{"compound": "InTe", "space_group": "#194", "method": "HSE06+D3", "mean atomic volume [Å^3/atom]": 33.9, "lab value": "InTe (Fm-3m): volume = 29.22 Å³/atom (diffraction)"}
{"compound": "cristobalite-like GeSe2", "space_group": "#122", "system": "C(i) center", "method": "r²SCAN+rVV10, against HSE06's band edges", "donor level below the CBM [eV]": 1.95, "acceptor CTL w.r.t. VBM [eV]": 1.83, "ionization energy of the deepest defect level, measured from the nearer band edge [eV]": 0.54}
{"compound": "Mg2GeO4", "space_group": "#74", "method": "r²SCAN+rVV10", "total magnetic moment per atom [Bohr magnetons per atom]": 0.00}
{"compound": "GaCu2BS4", "space_group": "#82", "method": "DFT-r2SCAN", "mass density [g/cm3]": 4.29, "energy above the convex hull of competing phases [meV/atom]": 9, "cohesive energy [eV per atom]": 4.15}